DFT results

| Formula | Space group | System | Theory | Result | measured |
|---|---|---|---|---|---|
| trigonal CdCuScP₂ | P3m1 | - | r²SCAN | net magnetization 0.00 Bohr magnetons per atom | - |
| rhombohedral Bi₂Sb₂Te₃ | R3̄m | temperature: 300, doping: 20 | scattering in proportion to the density of states in r2SCAN with spin-orbit coupling | Seebeck coefficient at 300 K and an electron concentration of 10²⁰ cm⁻³ with a scattering rate proportional to the density of states -50 μV K⁻¹; S (p = 10²⁰ cm⁻³, T = 300 K, τ⁻¹ ∝ DOS) -25 μV K⁻¹ | - |
| rhombohedral Pb₃I₂Cl₄ | R3̄m | - | r2SCAN+rVV10 | heat of formation -1.18 eV per atom | - |
| beta-Li₃PO₄ | - | - | r2SCAN, of the electrons alone, at long wavelengths | linear birefringence 0.013; real part of the refractive index 1.566 | refractive index = 1.567 (at 589 nm, greatest principal value, optical mineralogy) |
| 4Hb-TaSe₂ | P6₃/mmc | wavelength: 633, thickness: 200 | r²SCAN | lowest principal plasma energy 1.00 eV; optical reflectance for 633 nm light 25 %; negative of the ratio of the real to the imaginary part of the permittivity at 633 nm 0.00; L* colour parameter 56; a* value 5; b* -5 | - |
| Pt3Tl2Pb | P6/mmm | - | r²SCAN | volume per atom 22.3 A^3/atom | - |
| cubic Ru₂LiSi | Fm3̄m | - | r²SCAN | heat of formation -0.34 eV per atom | - |
| orthorhombic PdCsBr₃ | Immm | - | HSE06 | computed band gap E_g 2.37 eV | - |
| tetragonal LaB₂C₂ | P4/mbm | - | r²SCAN | thermal pressure coefficient at 300 K (r2SCAN) 2.35 MPa/K | - |
| tetragonal PdCaH | P4/mmm | - | r²SCAN | calculated density 5.37 g/cc; E_hull (compound itself excluded from the hull) 65 meV atom⁻¹; cohesive energy of the solid 3.47 eV per atom; N(E_F) 0.28 per eV per atom | - |
| tetragonal MnBaGe | P4/nmm | - | r2SCAN+rVV10 | calculated density 5.59 g/cc; E_hull (compound itself excluded from the hull) -47 meV atom⁻¹; cohesive energy of the solid 3.80 eV per atom; N(E_F) 0.12 per eV per atom | - |
| BaCuGe | P63/mmc | - | r²SCAN | heat of formation -0.42 eV per atom | - |
| orthorhombic Li₂Sb | Cmcm | - | r2SCAN+rVV10 | lowest principal plasma energy 0.40 eV; solar absorptance of a flat surface 55 %; negative of the ratio of the real to the imaginary part of the permittivity at 633 nm 0.00; optical reflectance for 633 nm light 49 % | - |
| tetragonal ThNBr | P4/nmm | - | optB86b-vdW | heat of formation -2.08 eV per atom | - |
| SrCdBi2 | I4/mmm | - | PBE | net magnetization 0.00 Bohr magnetons per atom | - |
| rhombohedral ThOS | R3̄m | - | r²SCAN | computed band gap E_g 3.06 eV | ThOS (P4/nmm): band gap = 2.22 eV (single crystal, single-crystal optical absorption) |